Simulation summary

With DFT (PBEsol), we obtain for BeCd$_3$Te$_4$ (space group I$\bar{4}$2m) (remark: doubtful) a total (electronic + ionic) dielectric constant of 11.4.
With LDA+SOC, we obtain for moissanite-6H (CSi) a mean atomic volume of 10.2 Å3/atom. Experimentally, CSi (P63mc) has a volume of 10.36 Å³/atom (6-layer polytype, diffraction).
With HSE06 hybrid DFT, we obtain for BaLiMg$_2$ (space group P4/mmm) (remark: without LO-TO splitting) a highest Γ-point phonon frequency of 189 cm⁻¹.
With HSE06 hybrid DFT, we obtain for Co2MnNiB2 (space group Fmm2) (+1.5% shear strain between [001] and [100]) a magnetic moment per atom of 1.16 Bohr magnetons per atom.
With HSE06 hybrid DFT, we obtain for CrLi$_2$O$_2$ (space group P$\bar{3}$m1) (remark: not the ground state) an E$_f$ of -1.70 eV per atom.
Calculations on SnMoS2Se2 (space group P-6m2) with optB86b-vdW yield a softest optical mode frequency at q = 0 (negative if unstable) of 29.83 cm⁻¹.
Calculations on Al$_2$AsInP$_2$ (space group I$\bar{4}$m2) with DFT (PBEsol) yield a softest optical mode frequency at q = 0 (negative if unstable) of 77.97 cm⁻¹, a mean clamped-ion dielectric constant of 9.534, a lattice thermal conductivity (κ$_{xx}$ + κ$_{yy}$ + κ$_{zz}$)/3 at room temperature of 25.38 W/mK, a lattice thermal conductivity perpendicular to the c axis at room temperature of 28.94 W/mK, a directionally averaged lattice thermal conductivity at room temperature without isotope scattering of 25.44 W/mK and a mean long-wavelength refractive index of 3.088.
Calculations on Bi2O2Te (space group I4/mmm) (+0.8% biaxial strain in the (110) plane) with DFT (PBEsol) yield a softest optical mode frequency at q = 0 (negative if unstable) of 44.92 cm⁻¹.
Calculations on KNa$_2$RbS$_3$SeZr (space group Cm) with DFT (PBEsol) (remark: doubtful: the cells may differ in a second way, such as a distortion that only some of them made, so their differences needn't come from the stated change) yield a mean atomic volume of 35.4 Å3/atom.
With r2SCAN+SOC, we obtain for Cu$_2$FeNi (space group P4mm) a density of electronic states g(E) within roughly 0.2 eV on either side of the Fermi level of 0.533 states/eV per atom, a max. atomic spin moment m$_s$ of 2.934 μB and a largest orbital moment magnitude on any atom of 0.051 μB.
With r2SCAN meta-GGA, we obtain for Sr2CdO3 (space group Imm2) (+2.4% biaxial strain in the (001) plane) a strain energy of 10.42 meV atom⁻¹ and a mean biaxial stress (tension positive) of 4.284 GPa.
With BLYP, we obtain for SnVAsO6 (space group P312) (remark: not the ground state) a magnetic moment per atom of 0.21 Bohr magnetons per atom.